Calculated properties

r2SCAN+U predicts that Li3MnO2F2 [Cmmm] has a net spin moment of 0.00 μB per atom.
DFT-r2SCAN predicts that CeRuSi2 [P21/m] has a net spin moment of 0.00 μB per atom. As measured, CeRuSi2 (P21/m) has a saturation moment per atom of 0.0525 μB (monoclinic NdRuSi2-type, SQUID magnetometry).
r2SCAN+rVV10 predicts that Tl3Ce2VSe6 [C2/m] has a net spin moment of 0.21 μB per atom.
r2SCAN+U predicts that CsLiPuCl5 [C2/c] has a net spin moment of 0.62 μB per atom.
DFT-r2SCAN predicts that Sc3CSe [P21/m] has a net spin moment of 0.00 μB per atom.
r2SCAN+rVV10 gives BaLa2P [R-3m] a net spin moment of 0.25 μB per atom.
DFT-r2SCAN predicts that BaTcF6 [R-3] has a net spin moment of 0.38 μB per atom.
r2SCAN+U gives Sr2InNpO6 [P21/c] a net spin moment of 0.00 μB per atom.
DFT-r2SCAN gives Sr5PtIn2 [Pbam] a net spin moment of 0.08 μB per atom.
DFT-r2SCAN predicts that BaMg2RhGa [P4/mmm] has a net spin moment of 0.07 μB per atom.
DFT-r2SCAN predicts that iron arsenide (FeAs) [P63/mmc] has a net spin moment of 0.00 μB per atom.
DFT-r2SCAN gives HfTa2Co9 [R-3m] a net spin moment of 1.10 μB per atom.
DFT-r2SCAN predicts that CaAg2RuF8 [P2/m] has a net spin moment of 0.00 μB per atom.
DFT-r2SCAN predicts that Ta4V9 [R-3m] has a net spin moment of 0.08 μB per atom.
DFT-r2SCAN predicts that NiGa2Se4 [P1] has a net spin moment of 0.00 μB per atom.
r2SCAN+rVV10 predicts that C6H10Br2Cl2CuN8 [P21/c] has a net spin moment of 0.03 μB per atom.
DFT-r2SCAN predicts that V6Mn5Ir [Immm] has a net spin moment of 0.10 μB per atom.
r2SCAN+rVV10 gives Na2PuCuSb2 [Pmc21] a net spin moment of 0.00 μB per atom.
DFT-r2SCAN predicts that V7Mo2 [C2/m] has a net spin moment of 0.07 μB per atom.
r2SCAN+U predicts that CoU2O6 [P321] has a net spin moment of 0.11 μB per atom.
DFT-r2SCAN predicts that TlGdBeF6 [P21/m] has a net spin moment of 0.78 μB per atom.
r2SCAN+rVV10 predicts that Na3Pa2PuTe6 [C2/m] has a net spin moment of 0.00 μB per atom.
DFT-r2SCAN gives La2CoGeN [P21/m] a net spin moment of 0.29 μB per atom.
DFT-r2SCAN predicts that YMg7 [Fm-3m] has a net spin moment of 0.22 μB per atom.